{"formula": "L12 AuPd₃", "sg": "Pm3̄m", "xc": "AM05+SOC", "density of states within about 0.2 eV of the Fermi level [states/eV per atom]": 1.382, "mean Fermi velocity [10⁵ m/s]": 2.779}
{"formula": "NiCo", "sg": "Pm-3m", "xc": "r²SCAN+rVV10", "density of states within about 0.2 eV of the Fermi level [states/eV per atom]": 1.108, "mean Fermi velocity [10⁵ m/s]": 3.693, "spin polarisation near the Fermi level [%]": -73.47, "largest spin moment on one atom [μB]": 1.981, "lab value": "NiCo (Fm-3m): ordered moment = 1.8 μB (for Co, neutron diffraction)"}
{"formula": "tetragonal BiLa₂O₂PPd₂", "sg": "P4mm", "xc": "DFT-HSE06", "density of states within about 0.2 eV of the Fermi level [states/eV per atom]": 0.354}
{"formula": "tetragonal AgPdZr", "sg": "I4mm", "xc": "DFT-HSE06", "density of states within about 0.2 eV of the Fermi level [states/eV per atom]": 0.334, "mean Fermi velocity [10⁵ m/s]": 5.982}
{"formula": "A15 trivanadium silicide", "sg": "Pm3̄n", "xc": "r²SCAN+D3(BJ)-ATM", "density of states within about 0.2 eV of the Fermi level [states/eV per atom]": 1.449}
{"formula": "tetragonal AgTa", "sg": "P4/mmm", "xc": "DFT-r2SCAN", "density of states within about 0.2 eV of the Fermi level [states/eV per atom]": 0.812, "mean Fermi velocity [10⁵ m/s]": 5.818, "Drude plasma energy (mean over directions) [eV]": 6.972, "Drude plasma energy (in the basal plane) [eV]": 7.737, "Drude plasma energy (along c) [eV]": 5.110, "resistivity times mean free path, ρλ (mean over directions) [10⁻¹⁶ Ω m²]": 6.759}
{"formula": "Pd4PtAg4", "sg": "I4/mmm", "case": "+2% uniaxial strain along [001]", "xc": "HISS", "density of states within about 0.2 eV of the Fermi level [states/eV per atom]": 0.330, "energy relative to the unstrained cell [meV/atom]": 1.376, "uniaxial stress, positive in tension [GPa]": 1.192}
{"formula": "trigonal S₃Sc₂Y", "sg": "P3̄m1", "xc": "DFT (LDA)", "density of states within about 0.2 eV of the Fermi level [states/eV per atom]": 0.468}
{"formula": "tetragonal Ag₅MgSr", "sg": "I4̄m2", "xc": "DFT-HSE06", "density of states within about 0.2 eV of the Fermi level [states/eV per atom]": 0.362, "shear modulus (Hill average) [GPa]": 19.30, "Young's modulus (Hill average) [GPa]": 51.97, "elastic constant C11 [GPa]": 78.63, "elastic constant C12 [GPa]": 57.69, "elastic constant C13 [GPa]": 32.94}
{"formula": "tetragonal CuNi₂Sn", "sg": "I4/mmm", "case": "biaxially strained by -2% in the (001) plane", "xc": "DFT-r2SCAN", "density of states within about 0.2 eV of the Fermi level [states/eV per atom]": 0.464, "mean Fermi velocity [10⁵ m/s]": 5.822, "energy relative to the unstrained cell [meV/atom]": 2.863, "mean in-plane stress, positive in tension [GPa]": -2.757}
{"formula": "tetragonal Ir₂TiZn", "sg": "P4/mmm", "xc": "DFT-HSE06", "density of states within about 0.2 eV of the Fermi level [states/eV per atom]": 0.104}
{"formula": "FeAl", "sg": "Pm-3m", "xc": "rSCAN", "density of states within about 0.2 eV of the Fermi level [states/eV per atom]": 1.068, "mean Fermi velocity [10⁵ m/s]": 3.027, "spin polarisation near the Fermi level [%]": -82.72, "largest spin moment on one atom [μB]": 0.869, "lab value": "ordered moment = 0 μB (for Fe)"}